DFT results

## FeAs2 (space group Pnnm)
LDA results
Debye temperature from elastic wave velocities: 544.3 K
lab value: Debye temperature = 510 K (single crystal, calorimetric, specific heat)

## Al₂LuO₆Sc (space group P2₁/c), at 3 GPa
PBEsol results
volume: 10.7 Å3/atom

## PbAl2TiO6 (space group R32), at 6 GPa
HSE06 results
calculated minimum direct band gap: 2.005 eV

## MoN₂Nb (space group P-6m2), at 20 GPa
PBEsol results
lattice parameter a: 2.838 angstrom
c-axis lattice parameter: 11.09 angstrom
mass density: 9.310 g cm⁻³
mean NN distance: 2.139 angstrom
min. N–1NN distance: 2.121 angstrom
longest N bond length in the first coordination shell: 2.171 angstrom

## InSn2N (space group P63/mmc)
MACE-MPA-0 (machine-learned potential) results
volume: 21.8 Å3/atom

## NiO₂Zn (space group R-3m)
LDA (VWN) results
largest on-site spin moment: 1.495 μB

## Hf2ZrTiO8 (space group I-42m), +2% uniaxial strain along [110]
PBEsol results
calculated minimum direct band gap: 3.402 eV

## MoW₂ (space group P-3m1), under biaxial strain of +1.5% in the (0001) plane, other dimensions fixed
PET-MAD-S 1.6 (machine-learned potential) results
energy relative to the unstrained structure: 11.13 meV/atom
average in-plane normal stress (+ tensile, − compressive): 7.294 GPa

## BrClCs₂ (space group R-3m)
PBE results
bulk modulus B0: 11 GPa

## HfSSe (space group C2/m)
LDA results
calculated minimum direct band gap: 0.309 eV

## Ba3ZrSn2O9 (space group P4/mmm)
PBEsol results
mass density: 6.891 g cm⁻³
mean NN distance: 2.234 angstrom
lattice parameter a: 4.150 angstrom
c-axis lattice parameter: 12.38 angstrom
d_avg (Ba site to first-shell neighbours): 2.921 angstrom

## Bi₂GeSb₂Se₇ (space group P-3m1)
GLLB-SC results
hole effective mass (harmonic mean over directions): 0.157 mₑ